{"compound": "SrLu2O4", "space_group": "Cmcm, No. 63", "method": "r2SCAN", "volumetric mass density [g/cc]": 8.39, "decomposition energy (negative if stable) [meV per atom]": 33, "atomisation energy per atom [eV atom⁻¹]": 6.68}
{"compound": "LiLa2Se3", "space_group": "P-3m1", "method": "r²SCAN+rVV10", "volumetric mass density [g/cc]": 5.47, "decomposition energy (negative if stable) [meV per atom]": 40, "atomisation energy per atom [eV atom⁻¹]": 5.09, "density of states at the Fermi energy [per eV per atom]": 0.29}
{"compound": "Zr2V6Sb9", "space_group": "P4/nmm, No. 129", "method": "r2SCAN", "volumetric mass density [g/cc]": 7.44, "decomposition energy (negative if stable) [meV per atom]": 56, "atomisation energy per atom [eV atom⁻¹]": 4.01, "density of states at the Fermi energy [per eV per atom]": 0.53}
{"compound": "Gd7LuV8F48", "space_group": "Fm-3m, No. 225", "method": "r²SCAN+U", "volumetric mass density [g/cc]": 3.78, "decomposition energy (negative if stable) [meV per atom]": 68}
{"compound": "Y8Sc24N32Cl", "space_group": "C2, No. 5", "system": "non-spin-polarized", "method": "r2SCAN", "volumetric mass density [g/cc]": 4.70, "atomisation energy per atom [eV atom⁻¹]": 6.32, "density of states at the Fermi energy [per eV per atom]": 0.055}
{"compound": "Tb2Sc3Si4", "space_group": "P21/c, No. 14", "method": "r2SCAN", "volumetric mass density [g/cc]": 5.10, "decomposition energy (negative if stable) [meV per atom]": -33, "density of states at the Fermi energy [per eV per atom]": 0.76}
{"compound": "GdSiI", "space_group": "P-3m1", "method": "r²SCAN+rVV10", "volumetric mass density [g/cc]": 6.22, "decomposition energy (negative if stable) [meV per atom]": -32, "atomisation energy per atom [eV atom⁻¹]": 4.68, "density of states at the Fermi energy [per eV per atom]": 0.26}
{"compound": "FeCoPd6", "space_group": "P4/mmm, No. 123", "method": "r2SCAN", "volumetric mass density [g/cc]": 10.91, "decomposition energy (negative if stable) [meV per atom]": 36, "atomisation energy per atom [eV atom⁻¹]": 4.32, "density of states at the Fermi energy [per eV per atom]": 0.67}
{"compound": "Tl3LaO6", "space_group": "Ia-3", "method": "r2SCAN", "volumetric mass density [g/cc]": 8.89, "decomposition energy (negative if stable) [meV per atom]": 80, "atomisation energy per atom [eV atom⁻¹]": 4.17}
{"compound": "ScHI2", "space_group": "P63/mmc, No. 194", "method": "rev-vdW-DF2", "volumetric mass density [g/cc]": 5.29, "decomposition energy (negative if stable) [meV per atom]": 10}
{"compound": "c-BP", "method": "r2SCAN", "volumetric mass density [g/cc]": 2.97, "decomposition energy (negative if stable) [meV per atom]": -294, "atomisation energy per atom [eV atom⁻¹]": 5.27, "expt.": "density 2.9 g/cm³ (cubic, 298 K), cohesive energy 5.14 eV per atom (with the zero-point energy taken out)"}
{"compound": "K7AgCa8Bi8Cl48", "space_group": "P-3, No. 147", "method": "HSEsol", "volumetric mass density [g/cc]": 3.02, "decomposition energy (negative if stable) [meV per atom]": 6}
{"compound": "β-Sr2SiO4", "space_group": "P21/c, No. 14", "method": "r²SCAN+rVV10", "volumetric mass density [g/cc]": 4.59, "decomposition energy (negative if stable) [meV per atom]": -64, "atomisation energy per atom [eV atom⁻¹]": 6.21, "expt.": "Sr2SiO4 (phase not stated): density 4.506 g/cm³"}
{"compound": "Er2CuGa3", "space_group": "P3m1, No. 156", "method": "r2SCAN", "volumetric mass density [g/cc]": 8.81, "decomposition energy (negative if stable) [meV per atom]": -12, "density of states at the Fermi energy [per eV per atom]": 0.16}
{"compound": "Tm3Cu3Bi4", "space_group": "I-43d", "method": "r2SCAN", "volumetric mass density [g/cc]": 11.18, "decomposition energy (negative if stable) [meV per atom]": 75}
{"compound": "W24Mo7Ge", "space_group": "Fm-3m, No. 225", "method": "r2SCAN", "volumetric mass density [g/cc]": 16.94, "decomposition energy (negative if stable) [meV per atom]": 53, "atomisation energy per atom [eV atom⁻¹]": 7.30, "density of states at the Fermi energy [per eV per atom]": 0.35}
{"compound": "ZrMoAl", "space_group": "Amm2, No. 38", "method": "r2SCAN", "volumetric mass density [g/cc]": 6.63, "decomposition energy (negative if stable) [meV per atom]": 22, "atomisation energy per atom [eV atom⁻¹]": 5.33, "density of states at the Fermi energy [per eV per atom]": 0.85}
{"compound": "CuAu6Zn2", "space_group": "P42/mnm, No. 136", "method": "r2SCAN", "volumetric mass density [g/cc]": 15.85, "decomposition energy (negative if stable) [meV per atom]": 2, "atomisation energy per atom [eV atom⁻¹]": 3.18, "density of states at the Fermi energy [per eV per atom]": 0.27}
{"compound": "Hf2ReOs", "space_group": "Fm-3m, No. 225", "method": "r2SCAN", "volumetric mass density [g/cc]": 17.72, "atomisation energy per atom [eV atom⁻¹]": 7.66, "density of states at the Fermi energy [per eV per atom]": 0.77}
{"compound": "CdZn2O3", "space_group": "Cmc21, No. 36", "method": "r²SCAN+rVV10", "volumetric mass density [g/cc]": 6.20, "decomposition energy (negative if stable) [meV per atom]": 34, "atomisation energy per atom [eV atom⁻¹]": 3.70}
{"compound": "Ca3Au4", "space_group": "R-3, No. 148", "method": "r²SCAN+rVV10", "volumetric mass density [g/cc]": 9.49, "decomposition energy (negative if stable) [meV per atom]": 4, "atomisation energy per atom [eV atom⁻¹]": 3.91, "density of states at the Fermi energy [per eV per atom]": 0.38}
{"compound": "Ag16Zn8TiSi7Se32", "space_group": "I-4, No. 82", "method": "r²SCANh", "volumetric mass density [g/cc]": 5.37, "decomposition energy (negative if stable) [meV per atom]": 10}
{"compound": "ZrFe10Si2", "space_group": "Immm, No. 71", "method": "r2SCAN", "volumetric mass density [g/cc]": 7.24, "decomposition energy (negative if stable) [meV per atom]": 36, "atomisation energy per atom [eV atom⁻¹]": 4.95, "density of states at the Fermi energy [per eV per atom]": 0.54}
{"compound": "CaCuSi2", "space_group": "P21/m, No. 11", "method": "r2SCAN", "volumetric mass density [g/cc]": 3.77, "decomposition energy (negative if stable) [meV per atom]": 34, "atomisation energy per atom [eV atom⁻¹]": 4.26, "density of states at the Fermi energy [per eV per atom]": 0.17}
{"compound": "Bi2SiTe4", "space_group": "R-3m, No. 166", "method": "rev-vdW-DF2", "volumetric mass density [g/cc]": 7.13, "decomposition energy (negative if stable) [meV per atom]": 88}
{"compound": "ScPd7As2", "space_group": "I4/mmm, No. 139", "method": "r2SCAN", "volumetric mass density [g/cc]": 9.57, "decomposition energy (negative if stable) [meV per atom]": 23, "atomisation energy per atom [eV atom⁻¹]": 4.45, "density of states at the Fermi energy [per eV per atom]": 0.40}
{"compound": "Li3Cu4Si2", "space_group": "P-3m1, No. 164", "method": "r2SCAN", "volumetric mass density [g/cc]": 5.17, "decomposition energy (negative if stable) [meV per atom]": 19, "atomisation energy per atom [eV atom⁻¹]": 3.51, "density of states at the Fermi energy [per eV per atom]": 0.26}
{"compound": "Ta8N13", "space_group": "Pm", "system": "no spin", "method": "r2SCAN", "volumetric mass density [g/cc]": 9.95, "atomisation energy per atom [eV atom⁻¹]": 7.24, "density of states at the Fermi energy [per eV per atom]": 0.07}
{"compound": "Ti2MoPd", "space_group": "P4/mmm", "method": "r²SCAN+rVV10", "volumetric mass density [g/cc]": 7.99, "decomposition energy (negative if stable) [meV per atom]": -48, "atomisation energy per atom [eV atom⁻¹]": 5.50, "density of states at the Fermi energy [per eV per atom]": 0.61}
{"compound": "Cd24Be7CrSe32", "space_group": "P-43m, No. 215", "method": "r²SCAN+rVV10", "volumetric mass density [g/cc]": 5.46, "decomposition energy (negative if stable) [meV per atom]": 47, "atomisation energy per atom [eV atom⁻¹]": 3.05}
{"compound": "HfPdGe", "space_group": "Pnma, No. 62", "method": "r2SCAN", "volumetric mass density [g/cc]": 11.81, "decomposition energy (negative if stable) [meV per atom]": -127, "atomisation energy per atom [eV atom⁻¹]": 5.64, "density of states at the Fermi energy [per eV per atom]": 0.05}
{"compound": "sulvanite-type Cu3TaTe4", "method": "r²SCAN+rVV10", "volumetric mass density [g/cc]": 7.12, "atomisation energy per atom [eV atom⁻¹]": 4.14}